DFT results

Crystal & Symmetry & Method & Average volume per atom [Å³ per atom] & observed \\
\hline
Au4SnS2F4 & P4/mnc & r²SCAN+rVV10 & 23 & - \\
CsPd2As2 & Pnma & r²SCAN & 29 & - \\
Rb5Gd2Sc3O10 & Cmcm & r²SCAN+rVV10 & 16 & - \\
GeSeS & P4_2/nmc & r²SCAN+D4 & 25 & - \\
Ba2AlSbTe2 & Pnma & r²SCAN+rVV10 & 36 & - \\
RbTlSr2TiNb2O10 & Cc & r²SCAN & 14 & - \\
LuRhO3 & Pnma & r²SCAN & 11 & - \\
TlCa15ScSi7O32 & Pm & PBE0 & 14 & - \\
NaLi2In4Rh5F30 & P-3 & r²SCAN & 13 & - \\
CaPb3 & Pm-3m & r²SCAN & 30 & volume = 29.25 Å³/atom (diffraction) \\
Cs2S4O13 & C2/c & r²SCAN+rVV10 & 17 & - \\
GdSc23PTe12S23 & Pm & r²SCAN+rVV10 & 25 & - \\
CaTi3VSiN3 & Cmcm & r²SCAN & 13 & - \\
Cu6IrO8 & P-1 & r²SCAN & 11 & - \\
Mg6CdZnO8 & Fm-3m & HSE06 & 10 & - \\
CdGa7Al7PbAs16 & C2 & HSE06 & 24 & - \\
Be3Al4O9 & P-1 & r²SCAN & 8 & - \\
Cu3Cd2Al3Te6Se2 & P2 & r²SCAN & 28 & - \\
LiHgCdInS4 & P2/m & HSE06+D3 & 23 & - \\
NiBO3 & R-3 & r²SCAN & 8 & - \\
LiCr2Mo3O12 & P-1 & HSE06 & 14 & - \\
Ti4PbC3 & P6_3/mmc & r²SCAN & 13 & - \\
Hf4Ti3In2PbB6N2 & R-3m & r²SCAN & 13 & - \\
CaY12Zr2MoO24 & P-1 & r²SCAN & 15 & - \\
TiW4C5 & R-3m & r²SCAN & 10 & - \\
NbPd3Te & Pmmn & r²SCAN & 19 & - \\
TlPa7O19 & P-6c2 & r²SCAN & 15 & - \\
CdSn3O7 & P-1 & r²SCAN & 12 & - \\
Zr4CuAl7 & P-3m1 & r²SCAN & 17 & - \\
Pd4Te & P-42_1c & LDA & 16 & - \\
K3BiO & C2/m & r²SCAN+rVV10 & 35 & - \\
Ag2Hg2TiF18 & P-3 & r²SCAN+rVV10 & 14 & - \\